Simulation summary

According to PBEsol, monoclinic ordered Sn₀.₅Ge₀.₅Se (Pm, #6) has a ΔHf of -0.32 eV atom⁻¹.
At the r2SCAN level, tetragonal Ta₂LiRbO₆ (P4/mmm, #123) shows a volume per atom of 12.7 Å^3/atom.
At the PBEsol level, hexagonal dicobalt silicide (Co₂Si) (P6₃/mmc, #194) (at 6 gigapascals) shows a volume per atom of 10.1 Å^3/atom. When Co2Si (Pnma) at ambient pressure is measured, the volume is 10.89 Å³/atom (diffraction).
According to PBE0@PBE, KNaF2 (R-3m) has a computed smallest direct gap of 9.160 eV.
According to PW91, cubic AlCoMnTa (F4̄3m, #216) (uniaxial strain ∥ [110]: +1.5%) has a volume per atom of 13.2 Å^3/atom.
At the PET-OMat-S (machine-learned potential) level, tetragonal FeMnSr₂O₆ (P4/mmm, #123) shows a volume per atom of 11.8 Å^3/atom.
According to PBE+D3(BJ), trigonal GaLiSSe (P3̄m1, #164) (remark: doubtful: the cell's symmetry or starting geometry may have kept it from a lower structure) has a computed energy band gap of 0.00 eV.
At the PBEsol level, spinel ZnIn2O4 (Fd-3m) (-2% uniaxial strain along [110]) (remark: doubtful) shows a reciprocal of the direction-averaged inverse hole effective mass of 1.536 m_e.
At the mBJ level, monoclinic ordered Sc₀.₇₅In₀.₂₅N (P2₁/m, #11) shows a reciprocal of the direction-averaged inverse hole effective mass of 0.603 m_e.
At the SevenNet-l3i5 (machine-learned potential) level, Sr2HfSnO6 (I4/m) (-3% uniaxial strain along [110]) shows a volume per atom of 13.6 Å^3/atom.
According to SCAN, monoclinic Cs₂N₂O₃S₃ (Pm, #6) has a computed smallest direct gap of 1.521 eV.
At the r2SCAN+rVV10 level, orthorhombic Zr₂CaSrO₆ (Cmmm, #65) (at the lattice parameters of BaCaZr₂O₆) shows an electron effective mass of 0.56 m_e.
According to MACE-MPA-0 (machine-learned potential), monoclinic Cu₂P₂Se₇ (C2/m, #12) has a softest optical mode frequency at q = 0 (negative if unstable) of -120.6 cm⁻¹.
According to rVV10, a freestanding sheet of GeBi₂Se₂Te₂ has a ⟨dNN⟩ of 2.957 Å, a thickness between the outermost atoms of 11.18 Å, a cell length a of 4.251 Å and an average of the 6 shortest interatomic distances from the Bi site of 3.138 Å.
According to PBE+D3(BJ), trigonal Al₄TeSe₂S (P3m1, #156) (uniaxial strain ∥ [11̄00]: +0.8%) has an avg. transverse strain εT of -0.180 %.
At the SCAN level, TiSnS2Se2 (C2/m) (+3% uniaxial strain along [010]) shows a computed energy band gap of 0.00 eV.